compound & symmetry & system & functional & mean atomic volume [Å³/atom] & experiment \\
\hline
L10 PdZn & - & - & DFT (PBE) & 14.5 & volume 14.06 Å³/atom (diffraction) \\
CoRu & P3m1, No. 156 & +1.6% axial strain in the [0001] direction & MACE-MPA-0 (machine-learned potential) & 12.7 & - \\
RbNiCl3 & P63/mmc & -2% biaxial strain in the (0001) plane & PET-OMat-S (machine-learned potential) & 24.8 & unstrained RbNiCl3 (P63/mmc): volume 24.74 Å³/atom (diffraction) \\
hexagonal tungstic oxide & P6/mmm, No. 191 & under 6 GPa pressure & DFT-LDA & 14.3 & WO3 (P6/mmm) at ambient pressure: volume 14.99 Å³/atom (diffraction) \\
AuCu3Sn4 & P2/m & - & DFT (PBEsol) & 19.3 & - \\
Sn2GeSi5 & Cm, No. 8 & - & GFN1-xTB (tight binding) & 24.3 & - \\
HfZr2NbO8 & Pmm2 & +0.8% uniaxial strain along [001] & DFT (PBE) & 11.3 & - \\
ZrVCN & R3m, No. 160 & - & SevenNet-0 (machine-learned potential) & 10.8 & - \\
ZrTa8AlC6 & P-6m2 & -1.6% biaxial strain in the (0001) plane & DFT (PBEsol) & 12.8 & - \\
Hf2TiTe6 & P-3m1 & - & vdW-DF-cx & 28.6 & - \\
YCd3 & Fm-3m & at 4 GPa & DFT (r2SCAN) & 21.5 & YCd3 (Fm-3m) at ambient pressure: volume 25.45 Å³/atom (diffraction) \\
B33 NiZr & Cmcm, No. 63 & - & DFT (r2SCAN) & 16.5 & volume 16.65 Å³/atom (diffraction) \\
zinc tin nitride (ZnSnN2) & P-6m2, No. 187 & - & rVV10 & 15.8 & - \\
LiNbO2 & P3m1 & - & DFT (PBEsol) & 9.8 & LiNbO2 (P63/mmc): volume 9.66 Å³/atom (diffraction) \\
ruthenium diboride (RuB2) & Pmmn, No. 59 & +1% axial strain in the [001] direction & DFT (r2SCAN) & 9.0 & unstrained RuB2 (Pmmn): volume 8.97 Å³/atom (diffraction) \\
GeSi5N8 & Pm, No. 6 & +2% axial strain in the [010] direction & GFN1-xTB (tight binding) & 11.7 & - \\
V2GeO4F2 & Pnma, No. 62 & - & CHGNet 0.3.0 (machine-learned potential) & 12.2 & volume 11.33 Å³/atom (diffraction) \\
SnNbCa2O6 & I4/m, No. 87 & under 2.5 GPa pressure & PET-MAD-S 1.6 (machine-learned potential) & 12.4 & - \\
HfSnO4 & P-3m1 & -1% biaxial strain in the (0001) plane & DFT-LDA & 12.8 & - \\
ZrHf2CN2 & Imm2, No. 44 & - & PET-OMAD-S (machine-learned potential) & 11.8 & - \\
TaSi & P63/mmc, No. 194 & under 4.5 GPa pressure & DFT (r2SCAN) & 20.0 & - \\
GeSi3O8 & P3, No. 143 & -1.6% axial strain in the [0001] direction & rigid-ion Morse (force field) & 17.5 & - \\
ZrAl2O5 & Cmcm, No. 63 & +3% equibiaxial strain in (001) & DFT (r2SCAN) & 11.5 & - \\
GeHf3O8 & C2, No. 5 & - & DFT (PBE) & 28.1 & - \\
HTaO3 & R-3c, No. 167 & - & MACE-MPA-0 (machine-learned potential) & 9.2 & - \\
zincblende cadmium(II) oxide & - & - & PBE+D4 & 16.7 & CdO (Fm-3m): volume 12.94 Å³/atom (diffraction) \\
VSiC2 & P63mc, No. 186 & - & DFT (PBEsol) & 10.9 & - \\
YNaAsBr & P4/mmm, No. 123 & -3% equibiaxial strain in (001) & CHGNet 0.3.0 (machine-learned potential) & 24.5 & - \\
chalcopyrite lithium indium telluride & - & - & r²SCAN+D3(BJ) & 32.5 & - \\
Sn2S3Se & P3m1 & - & rev-vdW-DF2 & 23.9 & - \\
Al4Cu3Ti7 & P4mm, No. 99 & - & EAM (force field) & 16.2 & - \\
AlGaNSb & R3m, No. 160 & - & DFT (PBE) & 18.4 & - \\